Calculated properties

tetragonal Ba2ZrTiO6 in P4/mmm, tetragonal (+1% (001) biaxial strain) was studied in DFT (PBE), where its E(ε) − E(0) equals 2.638 meV per atom and its average in-plane stress (tensile positive) equals 3.055 GPa.

Within PET-MAD-S 1.6 (machine-learned potential), LiAgCl2 in R-3m (-3% uniaxial strain along [0001]) is found to have a mean atomic volume of 19.2 A^3/atom.

trigonal In3GaSe4 in P3m1, trigonal (+2% (10-10) biaxial strain) was studied in PBE+D3(BJ), where its c-axis lattice parameter equals 16.81 Å, its crystal density equals 5.240 g cm⁻³, its mean NN distance equals 2.616 Å, its shortest Ga–neighbor distance in the first coordination shell equals 2.531 Å, its longest Ga bond length in the first coordination shell equals 2.637 Å and its out-of-plane strain ε⊥ for the (10-10) orientation equals -0.913 %.

Within DFT (PBEsol), NbMoN2 in P-6 (on the lattice of HfMoN2) is found to have a calculated VBM–CBM gap of 0.00 eV.

Within DFT (PBE), zinc blende SnC is found to have a mean atomic volume of 16.4 A^3/atom.

Within optB88-vdW, CsCl-type MnPd (remark: not the ground state; doubtful) is found to have an avg. Fermi velocity vF of 5.102 10⁵ m/s.

CsCl-type CsAu (ε_[001] = -2.4%, uniaxial) was studied in PBE+D4 (remark: without LO-TO splitting), where its highest optical phonon frequency at Γ equals 58 cm^-1.

Ba2InSbO6 in P4/mmm was studied in PBE+D3(BJ), where its mean atomic volume equals 15.0 A^3/atom.

Within SevenNet-0 (machine-learned potential), orthorhombic ZrNiSi2 in Pmn2_1, orthorhombic (-0.75% (100) biaxial strain) is found to have an E(ε) − E(0) of 0.812 meV per atom and an average in-plane stress (tensile positive) of -1.253 GPa.

WReS3Te in P3m1 was studied in PBE+D3(BJ), where its electronic density of states near the Fermi level (within about 0.2 eV) equals 0.444 states/eV per atom, its spin polarization near EF equals 4.46 % and its largest local magnetic moment (spin contribution) equals 0.218 Bohr magnetons.

tetragonal CoCuAl2 in P4/mmm, tetragonal was studied in DFT (PBEsol), where its lowest zone-centre optic mode frequency (negative when imaginary) equals 107.1 cm^-1.

Within SCAN, rhombohedral TiNiSi4 in R-3m, rhombohedral is found to have an electronic density of states near the Fermi level (within about 0.2 eV) of 0.317 states/eV per atom.

rhombohedral ZrTi4Nb3N8 in R3m, rhombohedral was studied in optB88-vdW, where its electronic density of states near the Fermi level (within about 0.4 eV) equals 0.426 states/eV per atom.

Ga2AlAs3 in P-4m2 (P-4m2 order with 22% unlike pairs) was studied in DFT (PBEsol), where its relative energy vs. the P-4m2 ordering with 44% heteroatomic pairs equals -1.044 meV per atom.

Within DFT (PBE), trigonal K2Ge2CS in P3m1, trigonal (cell parameters taken from K2Sn2CS) is found to have a mean NN distance of 2.636 Å and an average distance from the Ge site to its 3 nearest neighbors of 2.380 Å.

cinnabar-type CdTe in P3121 (-1.5% biaxial strain in the (0001) plane) was studied in PBE+D3(BJ), where its mean atomic volume equals 29.7 A^3/atom. Experiment gives unstrained CdTe (F-43m) a volume of 34.01 Å³/atom (diffraction).

Within DFT (LDA), monoclinic In5GaP6 in Pm, monoclinic (ε_[010] = -3%, uniaxial) is found to have an a of 7.134 Å, a cell parameter along the b axis of 3.949 Å, a c-axis lattice parameter of 10.04 Å, a crystal density of 4.872 g cm⁻³, a mean NN distance of 2.451 Å and a shortest P–neighbor distance in the first coordination shell of 2.349 Å.

hexagonal WMoS4 in P-6m2, hexagonal (ε_[0001] = +1%, uniaxial) was studied in r2SCAN+D3(BJ) (remark: without LO-TO splitting), where its highest optical phonon frequency at Γ equals 473 cm^-1.

Within DFT (PBE), orthorhombic Ag2Co2AlGaO6 in Pmm2, orthorhombic (+2.4% (001) biaxial strain) (remark: not the ground state) is found to have a longest Ga bond length in the first coordination shell of 2.021 Å and an out-of-plane strain ε⊥ for the (001) orientation of -2.201 %.

Within DFT (PBE), orthorhombic CsLaAl2Ge2 in Pmm2, orthorhombic (+2.4% biaxial strain in (001), no Poisson relaxation) is found to have a mean NN distance of 2.852 Å, a shortest Al–neighbor distance in the first coordination shell of 2.454 Å and a longest Al bond length in the first coordination shell of 2.780 Å.

Within DFT (LDA), cubic Ba3SrTe4 in Pm-3m, cubic (ε_[110] = -1%, uniaxial) is found to have a mean atomic volume of 39.2 A^3/atom.

Al4PN3 in P-43m was studied in r2SCAN+SOC (remark: without LO-TO splitting), where its highest optical phonon frequency at Γ equals 603 cm^-1.

Within DFT (PBE), PdReSe4 in P3m1 (at 0.5 GPa) is found to have an electronic density of states near the Fermi level (within about 0.2 eV) of 0.629 states/eV per atom, a spin polarization near EF of 68.16 % and a largest local magnetic moment (spin contribution) of 0.775 Bohr magnetons.

Within PET-MAD-S 1.6 (machine-learned potential), cubic Pb4Te3Se in Pm-3m, cubic (ε_[110] = +1%, uniaxial) is found to have a mean atomic volume of 34.0 A^3/atom.